According to r²SCAN+U, MnGaAlO4 [Imma] has a volume of 10.2 Å³ per atom.
At the DFT (PBE) level, perovskite HoScO3 shows a volume of 12.4 Å³ per atom. As measured, it has a volume of 12.26 Å³/atom (diffraction).